Simulation summary

SevenNet-0 (machine-learned potential) gives a neutral Sn-on-Si antisite (site 3 of 3) in ordered Sn0.25Si0.25Ge0.5 (No. 25) (32-atom cell, chemical potentials of the pure elements) a ΔEf of 0.05 eV.
r2SCAN+D3(BJ)-ATM gives Cd1 S5 Se1 Zn5 (No. 3) a conduction-band effective mass of 0.18 m0.
r2SCAN+D3(BJ) predicts that Bi3 Sb3 Se2 Te7 (No. 156) has a calculated largest energy gap near the Fermi level of 0.351 eV and a calculated occupied-unoccupied gap of 0.351 eV.
r2SCAN gives Co1 Mn1 S3 (No. 11) (remark: doubtful) a VRH shear modulus G of 32.03 GPa, a VRH-averaged elastic modulus E of 83.46 GPa, a VRH Poisson's ratio of 0.303, a polycrystalline P-wave velocity of 5.150 km s⁻¹, a polycrystalline shear wave velocity of 2.739 km s⁻¹ and a θD^el of 359.1 K.
HSE03 predicts that the (110) surface of IrGe (Pnma) (7.5 Å film) has a calculated bandgap energy of 0.00 eV. In experiments on bulk IrGe (Pnma), the band gap is 0 eV (a metal, no gap).
WC predicts that Au3Cu (Pm-3m) (remark: doubtful: it includes the strain energy of another functional's geometry) has a formation enthalpy of -0.01 eV atom⁻¹. When Au3Cu (phase not stated) is measured, the formation enthalpy is -16.1 kJ/mol (298 K).
SOGGA predicts that an Al1 Cu6 Zn5(010) slab (No. 65) (18.9 Å thick film) has an electronic DOS in a window of about ±0.2 eV centered on the Fermi energy of 0.272 states/eV per atom.
TM gives an ordered Sn0.5Ge0.5(0001) slab (No. 194) (H-terminated 21.2 Å slab) (remark: doubtful) a work function φ of 4.38 eV.
HSE06 gives ordered In0.75Ga0.25As (No. 25) a calculated largest energy gap near the Fermi level of 0.466 eV and a calculated occupied-unoccupied gap of 0.466 eV. Experiment gives In0.75Ga0.25As (alloy, F-43m) a band gap of 0.57 eV (13 K, photoluminescence).
PBEsol gives Cs1 Mg2 Rb1 Sb2 (No. 99) a calculated largest energy gap near the Fermi level of 0.925 eV and a calculated occupied-unoccupied gap of 0.925 eV.
PBEsol gives the (010) surface of La3Rh2In3 (C2/m) (11.9 Å film) a work function φ of 3.48 eV.
PBEsol+DMFT gives Si substituting for Ga (site 1 of 2) in MnRu4FeGa2 (P4/mmm) (1 in 8) a largest long-lived d-shell local moment in the paramagnetic state of 3.109 Bohr magnetons and a largest equal-time local magnetic moment of any d shell of 3.378 Bohr magnetons.
PBEsol gives N2 Y1 Zr1 (No. 123) a formation enthalpy of -1.87 eV atom⁻¹.
SCAN gives Al2 S4 Sr1 (No. 97) a formation enthalpy of -1.72 eV atom⁻¹.
r2SCAN+rVV10+SOC gives Sr substituting for Ba in BaTa4O6 (P4/mmm) (1 in 4) an electronic DOS in a window of about ±0.4 eV centered on the Fermi energy of 0.181 states/eV per atom.
DD-RSH-CAM predicts that Na-site Pb in F2 Na1 O2 V1 (No. 4) (1 out of 4) (remark: doubtful) has a calculated occupied-unoccupied gap of 0.000 eV.
r2SCAN predicts that Hf substituting for Zr (site 3 of 3) in ZrNbCN (P3m1) (16.7% Hf) has a unit-cell edge length a of 3.132 Å, a c lattice constant of 16.58 Å, a ⟨d⟩ from the doped site to its 6 NNs of 2.282 Å and an atomic volume change ΔΩ/Ω0 of -0.320 %.
HISS predicts that an Au2 La1 Ni1(010) slab (No. 63) (14.6 Å thick film) (remark: doubtful: it includes the strain energy of another functional's geometry) has an E_surf of 1.14 J m⁻².
PBEsol predicts that Ni substituting for Bi in tetragonal scheelite BiVO4 (I41/a) (1 in 4) (remark: doubtful: the moment doesn't fit the electron count, so bands are partly filled on this k-mesh) has a net magnetic moment of the simulation cell (spin only) of 2.728 Bohr magnetons and a max. atomic spin moment ms of 1.616 Bohr magnetons.
r2SCAN gives a Ga1 Ni8 Pt2(110) slab (No. 12) (3.5 Å thick film) an E_surf of 2.34 J m⁻².
PET-MAD-S 1.6 (machine-learned potential) gives an Au1 Pt2 Sr6(11-20) slab (No. 162) (11.1 Å thick film) an E_surf of 0.66 J m⁻².
r2SCAN gives Pt6Al5In3Si (R3) a polycrystalline shear wave velocity of 2.455 km s⁻¹ and a θD^el of 317.0 K.
r2SCAN predicts that a Ca2 O8 Ru3(110) slab (No. 12) (5.0 Å thick film) has an electronic DOS in a window of about ±0.2 eV centered on the Fermi energy of 0.256 states/eV per atom, a spin polarisation near the Fermi level of -99.01 % and a max. atomic spin moment ms of 1.055 Bohr magnetons.
HSE12s predicts that F6 Pb1 Pd1 (No. 166) has a calculated bandgap energy of 3.90 eV.